First-principles data

Mo$_{5}$W (P2/m) (uniaxially strained by -0.5% along [100]) was studied in PET-OMat-S (machine-learned potential), where its mean atomic volume equals 16 Å^3/atom.
Within PBE+D3(BJ), Hf2ZrSe4Te2 (C2/m) (+3.6% biaxial strain in the (100) plane) is found to have a largest Hf–ligand distance in the first coordination shell of 2.901 Å and a (100) out-of-plane strain of -1.415 %.
Experiment gives RuAl (Pm-3m) a volume of 13.39 Å³/atom (diffraction). Within DFT-PBE, B2 RuAl (Pm$\bar{3}$m) is found to have a mean atomic volume of 14 Å^3/atom.
GeWO$_{5}$ (Amm2) was studied in PET-OMat-S (machine-learned potential), where its lowest q = 0 optical phonon frequency ν$_{opt}$ (minus sign if imaginary) equals 83.32 cm^-1.
Within GW (G₀W₀@PBE), calcium zirconium oxide (P3m1) (biaxially strained by -1% in the (0001) plane) is found to have a calculated smallest valence-to-conduction band gap at the same k-point of 5.375 eV.
ordered ZrS$_{0.5}$Se$_{1.5}$ (P3m1) was studied in rev-vdW-DF2, where its shear modulus (VRH average) equals 24.86 GPa, its VRH Young's modulus equals 60.66 GPa, its stiffness matrix element C11 equals 120.5 GPa, its stiffness matrix element C12 equals 25.28 GPa and its stiffness matrix element C13 equals 10.07 GPa.
MgCd2ZnO4 (Pm) was studied in DFT-PBEsol, where its formation energy from the elements equals -1.5 eV/atom.
Within DFT-PBE, berlinite-type gallium orthophosphate (uniaxial [11$\bar{2}$0] strain of -1.5%, laterally clamped) (remark: doubtful) is found to have a hole effective mass (harmonic mean over directions) of 7.321 m_0.
CsSc2CrF10 (Pmma) was studied in PBE+U, where its magnetic moment equals 0.0 μ_B/atom.
alpha-silver orthovanadate (under biaxial strain of +3% in the (001) plane, other dimensions fixed) was studied in DFT-r2SCAN, where its calculated smallest valence-to-conduction band gap at the same k-point equals 1.603 eV.
Hf3Zr5N8 (P-6m2) (P-6m2 order with 12% unlike pairs) was studied in optB88-vdW (remark: doubtful: it includes the strain energy of another functional's geometry), where its formation energy from the elements equals -2.0 eV/atom.
α-lanthanum sesquisulfide (biaxially strained by +1.5% in the (001) plane) was studied in PET-OMat-S (machine-learned potential), where its E(ε) − E(0) equals 3.987 meV/atom and its average in-plane stress (tensile positive) equals 1.660 GPa.
Sn$_{2}$Cu$_{3}$Ag$_{3}$ (Pm) (under biaxial strain of -3% in the (001) plane, other dimensions fixed) was studied in DFT-PBEsol, where its density of electronic states g(E) within roughly 0.2 eV on either side of the Fermi level equals 0.239 states/eV per atom, its E(ε) − E(0) equals 25.81 meV/atom and its average in-plane stress (tensile positive) equals -9.078 GPa.
Within EAM (force field), Cu$_{5}$W (P6$_{3}$22) (P = 12 GPa) is found to have a mean atomic volume of 12 Å^3/atom.
Ni$_{7}$Co$_{2}$Mn$_{3}$ (P2/m) (biaxially strained by -1.6% in the (001) plane) was studied in MACE-MPA-0 (machine-learned potential), where its mean atomic volume equals 11 Å^3/atom.
half-Heusler BiCoZr (uniaxially strained by +1.5% along [110]) was studied in PET-OMAD-S (machine-learned potential) (remark: without LO-TO splitting), where its highest phonon wavenumber at q = 0 (without LO–TO splitting) equals 220 cm^-1.
RhMo$_{2}$ (Fm$\bar{3}$m) (P = 3 GPa) was studied in DFT (LDA), where its density of electronic states g(E) within roughly 0.2 eV on either side of the Fermi level equals 1.062 states/eV per atom, its average electron speed at the Fermi level equals 3.887 10⁵ m/s, its stiffness matrix element C11 equals 283.1 GPa, its stiffness matrix element C12 equals 224.3 GPa and its stiffness matrix element C44 equals -34.59 GPa.
When PdMn (CuAuI type, P4/mmm) is measured, the ordered moment is 4.4 μB (for Mn, 298 K, neutron diffraction). PdMn (P4/mmm) was studied in DFT-PBEsol, where its density of electronic states g(E) within roughly 0.4 eV on either side of the Fermi level equals 0.531 states/eV per atom and its largest single-site spin moment (m$_{max}$) equals 3.637 μ_B.
A sheet of HgSnBr6 was studied in DFT-PBE, where its ionization energy equals 7.1 eV.
NiPdSi (P$\bar{6}$2m) (uniaxially strained by +4.5% along [0001]) was studied in DFT-PBEsol (remark: doubtful), where its E(ε) − E(0) equals 5.841 meV/atom.
Within DFT-PBEsol, ordered Ga$_{0.5}$Al$_{0.5}$As$_{0.25}$Sb$_{0.75}$ (R3m) (biaxially strained by -1% in the (0001) plane) is found to have a length of lattice vector a of 4.228 Å, a c-axis length of 42.01 Å, a calculated density of 4.854 g cm⁻³, a mean nearest-neighbour distance of 2.571 Å, a shortest As nearest-neighbour distance of 2.462 Å and a largest As–ligand distance in the first coordination shell of 2.546 Å.
Within DFT-r2SCAN, LaAgO2 (R-3m) (at 10 GPa) (remark: without LO-TO splitting) is found to have a highest phonon wavenumber at q = 0 (without LO–TO splitting) of 640 cm^-1.
Sc$_{2}$YN$_{3}$ (C2/m) (uniaxially strained by +0.75% along [010]) was studied in DFT (LDA), where its length of lattice vector a equals 16.77 Å, its cell length b equals 3.256 Å, its c-axis length equals 5.593 Å, its calculated density equals 5.095 g cm⁻³, its mean nearest-neighbour distance equals 2.253 Å and its shortest Sc nearest-neighbour distance equals 2.228 Å.
IrAl$_{3}$ (P6$_{3}$/mmc) was studied in DFT-PBE, where its density of electronic states g(E) within roughly 0.2 eV on either side of the Fermi level equals 0.293 states/eV per atom.
Within DFT-PBEsol, Ga6AlP2As5 (R3m) is found to have a mean atomic volume of 22 Å^3/atom.
Within CHGNet 0.3.0 (machine-learned potential), V2CN (P-3m1) (+2% uniaxial strain along [0001], other dimensions held) is found to have an E(ε) − E(0) of 5.095 meV/atom and a uniaxial stress σ (positive in tension) of 8.428 GPa.
α-germanium(IV) nitride was studied in PET-OMat-S (machine-learned potential), where its mean atomic volume equals 13 Å^3/atom.
ordered Ga$_{0.5}$Sc$_{0.5}$N (P4/mmm) was studied in DFT-PBE, where its calculated density equals 5.497 g cm⁻³, its mean nearest-neighbour distance equals 2.203 Å, its length of lattice vector a equals 3.116 Å, its c-axis length equals 4.440 Å and its average of the 6 shortest interatomic distances from the Sc site equals 2.209 Å.
In$_{2}$GeSiO$_{7}$ (Cm) was studied in HSE06@PBE, where its calculated electronic band gap equals 4.2 eV.
ordered AlTe$_{0.5}$Se$_{0.5}$ (P4/mmm) was studied in DFT (LDA) (remark: doubtful), where its density of electronic states g(E) within roughly 0.2 eV on either side of the Fermi level equals 0.492 states/eV per atom and its average electron speed at the Fermi level equals 7.601 10⁵ m/s.
Hg2ZnTe3 (C2) (+0.5% uniaxial strain along [001]) was studied in DFT-PBEsol, where its mean atomic volume equals 29 Å^3/atom.
InFeO3 (R3c) (spins ferromagnetic) was studied in DFT (LDA), where its length of lattice vector a equals 5.165 Å, its c-axis length equals 12.77 Å, its calculated density equals 7.385 g cm⁻³ and its mean nearest-neighbour distance equals 1.932 Å.